First-principles data

PtWSe4 [P-3m1] by r2SCAN+rVV10 => atomic volume 24.2 Å^3/atom
Ti2SiS5 [P1] by r2SCAN+rVV10 => atomic volume 20.4 Å^3/atom
Lu4O5 [C2/m] by r²SCAN => atomic volume 14.7 Å^3/atom
Ga3P4 [P1], ISPIN = 1 by r2SCAN+rVV10 => atomic volume 19.6 Å^3/atom
Ni2GaO4 [Fd-3m] by r2SCAN+U => atomic volume 9.9 Å^3/atom
Sr2CoTeSe5 [I-4m2] by r²SCAN => atomic volume 26.1 Å^3/atom
Sc2GeSe5 [C2/c] by r2SCAN+rVV10 => atomic volume 24.0 Å^3/atom
Li3Pd2Ga4 [P-3m1] by r²SCAN => atomic volume 14.2 Å^3/atom
CaAgCoF6 [Pca2_1] by r2SCAN+U => atomic volume 12.9 Å^3/atom
Pd3SnO5 [P2/m] by r2SCAN+rVV10 => atomic volume 12.3 Å^3/atom
PbCu2O3 [Cmme] by r²SCAN => atomic volume 12.8 Å^3/atom
FePdSbO5 [P-1] by r2SCAN+U+rVV10 => atomic volume 11.3 Å^3/atom
NaSbF6 [Fm-3m] by r²SCAN => atomic volume 18.0 Å^3/atom; vs measured: volume = 17.13 Å³/atom (diffraction)
ordered W0.5Mo0.5N2 [P2_1] by r²SCAN => atomic volume 10.2 Å^3/atom
MoCoPt2 [P6_3/mmc] by r²SCAN => atomic volume 15.1 Å^3/atom
Mn3Ni8Al5 [Pm-3m] by r²SCAN => atomic volume 11.9 Å^3/atom